Computed values

orthorhombic potassium tantalum oxide (KTaO3) (space group Pnma) by HSE -> calculated direct gap E_g^dir 3.32 eV, calculated E_g (with SOC) 3.31 eV [measured: KTaO3 (Pm-3m): smallest direct gap = 4.15 eV (295 K, spectroscopic ellipsometry); KTaO3 (cubic perovskite, Pm-3m): band gap = 3.57 eV (electroreflectance)]
hexagonal SrIn2P2 (space group P63/mmc) by HSE -> calculated direct gap E_g^dir 0.97 eV, calculated E_g (with SOC) 0.96 eV, density ρ 4.79 g cm⁻³, E_hull (compound itself excluded from the hull) -61 meV/atom
tetragonal AgCuZnSiTe4 (space group I-4) by HSE06+D3 -> calculated direct gap E_g^dir 1.13 eV, calculated E_g (with SOC) 0.91 eV, density ρ 5.97 g cm⁻³, E_hull (compound itself excluded from the hull) 23 meV/atom
monoclinic Cd2P3Cl (space group C2/c) by HSE -> calculated direct gap E_g^dir 2.36 eV
cubic Ti6Ga2O (space group Fm-3m) by HSE -> calculated direct gap E_g^dir 0.37 eV, calculated E_g (with SOC) 0.31 eV
smirnite (Bi2O2(TeO3)) by HSE -> calculated direct gap E_g^dir 3.36 eV [measured: band gap = 3.21 eV]
Ba4OF6 (space group P42/nmc) by HSE -> calculated direct gap E_g^dir 5.03 eV, calculated E_g (with SOC) 5.01 eV
trigonal InSiS3 (space group P-31m) by HSE -> calculated direct gap E_g^dir 3.00 eV, calculated E_g (with SOC) 2.56 eV, density ρ 3.13 g cm⁻³, E_hull (compound itself excluded from the hull) 45 meV/atom
trigonal CaMg2As2 (space group P-3m1) by HSE -> calculated direct gap E_g^dir 2.46 eV, calculated E_g (with SOC) 1.83 eV
tetragonal Ag2MgSiS4 (space group I-42m) by HSE -> calculated direct gap E_g^dir 2.73 eV
monoclinic Zn3TeSe2 (space group Cc) by HSE06+D3 -> calculated direct gap E_g^dir 2.34 eV, calculated E_g (with SOC) 2.15 eV, density ρ 5.59 g cm⁻³, E_hull (compound itself excluded from the hull) 13 meV/atom
tetragonal Rb2ZnGeTe4 (space group I-42m) by HSE -> calculated direct gap E_g^dir 1.69 eV, calculated E_g (with SOC) 1.14 eV, density ρ 4.82 g cm⁻³, E_hull (compound itself excluded from the hull) 14 meV/atom
monoclinic In24MoAs7Te24 (space group Cm) by HSE -> calculated direct gap E_g^dir 0.60 eV
rhombohedral Ca3SeO6 (space group R-3) by HSE -> calculated direct gap E_g^dir 5.20 eV
o-CsCu5S3 by HSE -> calculated direct gap E_g^dir 1.26 eV, calculated E_g (with SOC) 1.24 eV [measured: band gap = 1.41 eV (UV-vis diffuse reflectance)]
rhombohedral Sr3PbNiO6 (space group R-3c) by HSE -> calculated direct gap E_g^dir 4.03 eV, calculated E_g (with SOC) 3.76 eV
Al2Ge2O7 (space group C2/c) by HSE -> calculated direct gap E_g^dir 5.56 eV, calculated E_g (with SOC) 5.56 eV
orthorhombic Cd3TeS2 (space group Fdd2) by HSE -> calculated direct gap E_g^dir 1.67 eV
tetragonal Y2PbO (space group I-42d) by HSE -> calculated direct gap E_g^dir 0.40 eV
trigonal SrBi2O6 (space group P-31m) by HSE -> calculated direct gap E_g^dir 2.95 eV, calculated E_g (with SOC) 2.84 eV [measured: optical gap = 2.0 eV (diffuse reflectance)]
tetragonal ordered InSb0.75As0.25 (space group I-42m) by HSE -> calculated direct gap E_g^dir 0.30 eV
rhombohedral CaBi2Te4 (space group R-3m) by HSE06+D3 -> calculated direct gap E_g^dir 1.09 eV, calculated E_g (with SOC) 0.12 eV, density ρ 7.13 g cm⁻³, E_hull (compound itself excluded from the hull) 28 meV/atom
monoclinic CuCd2InS4 (space group Cm) by HSE -> calculated direct gap E_g^dir 1.11 eV, calculated E_g (with SOC) 1.09 eV, density ρ 4.68 g cm⁻³, E_hull (compound itself excluded from the hull) 33 meV/atom
Ag2BeGeSe4 (space group I-4) by HSE -> calculated direct gap E_g^dir 1.69 eV
cubic ordered CdTe0.75S0.25 (space group P-43m) by HSE -> calculated direct gap E_g^dir 1.45 eV
orthorhombic cadmium orthosilicate (Cd2SiO4) (space group Pnma) by HSE -> calculated direct gap E_g^dir 3.45 eV, calculated E_g (with SOC) 3.45 eV
tetragonal (XeF2)(IF5) (space group I4/m) by HSE -> calculated direct gap E_g^dir 5.05 eV, calculated E_g (with SOC) 4.78 eV
rhombohedral magnesium orthotellurate (Mg3TeO6) (space group R-3) by HSE -> calculated direct gap E_g^dir 5.40 eV, calculated E_g (with SOC) 5.16 eV
monoclinic Ir3Si5 (space group P21/c) by HSE -> calculated direct gap E_g^dir 1.58 eV, calculated E_g (with SOC) 1.49 eV, density ρ 10.20 g cm⁻³, E_hull (compound itself excluded from the hull) -59 meV/atom [measured: band gap = 1.2 eV (direct, optical), density = 10.17 g/cm³ (monoclinic)]
tetragonal Zn2AlPN4 (space group I-4) by HSE -> calculated direct gap E_g^dir 5.00 eV, density ρ 4.89 g cm⁻³, E_hull (compound itself excluded from the hull) -31 meV/atom
hexagonal antiperovskite Ba3SbN by HSE -> calculated direct gap E_g^dir 1.48 eV, calculated E_g (with SOC) 1.34 eV
monoclinic Ba4TbO(BO3)3 (space group Cm) by HSE (remark: 4f levels left out) -> calculated direct gap E_g^dir 5.55 eV